compound & space group & system & measured & method & remark & result \\
\hline
D022 VPt$_{3}$ & No. 139 & (100) in-plane biaxial strain of +1.5% & unstrained VPt3 (I4/mmm): saturation moment per atom = 0.025 μB (4.2 K, high-field magnetization to 150 kOe) & rMGGAC & - & net magnetization 0.25 μB per atom \\
ordered CdS$_{0.5}$Te$_{0.5}$ & No. 160 & ordered, space group R3m, 38% unlike pairs & - & BEEF-vdW & doubtful: the gap is so narrow that the bands may be crossed or inverted & theoretical E$_{gap}$ 0.05 eV \\
SrTeWO$_{6}$ & No. 143 & - & - & PBEsol & - & Voigt–Reuss–Hill shear modulus 28.36 GPa; isotropic Young's modulus in the Voigt–Reuss–Hill (VRH) scheme 73.50 GPa; elastic stiffness constant C$_{11}$ 140.0 GPa; elastic stiffness constant C$_{12}$ 85.69 GPa; elastic stiffness constant C$_{13}$ 32.60 GPa \\
Zr$_{2}$WGe$_{6}$ & No. 21 & - & - & PET-OMat-S (machine-learned potential) & - & Voigt–Reuss–Hill shear modulus 85.53 GPa; isotropic Young's modulus in the Voigt–Reuss–Hill (VRH) scheme 209.0 GPa; Poisson's ratio (Voigt–Reuss–Hill average) 0.222; polycrystalline longitudinal elastic wave velocity v$_{l}$ 5.291 km/s; transverse elastic wave velocity in the polycrystal 3.162 km/s; elastic-constant Debye temperature T$_{D}$ 402.8 K \\
BaRhSi & No. 198 & ε$_{biax}$ = -3% in the (110) plane, all other strains zero & - & CHGNet 0.3.0 (machine-learned potential) & - & total energy per atom referenced to zero strain 19.80 meV atom⁻¹; half-trace of the in-plane stress tensor (compression negative) -4.460 GPa \\
C$_{7}$H$_{7}$ClO$_{4}$ & No. 2 & - & - & r2SCAN+D4 & doubtful: it includes the strain energy of another functional's geometry & ΔE$_{f}$ -0.57 eV per atom \\
Cu$_{2}$Ge$_{2}$SSe$_{3}$ & No. 65 & in the unit cell of Sn$_{2}$Ge$_{2}$SSe$_{3}$ & - & r2SCAN & - & theoretical E$_{gap}$ 0.00 eV \\
orthorhombic BeSiN2 & Pna21 & -1.5% biaxial strain in the (010) plane & - & TASK & - & reciprocal of the direction-averaged inverse hole effective mass 0.622 mₑ \\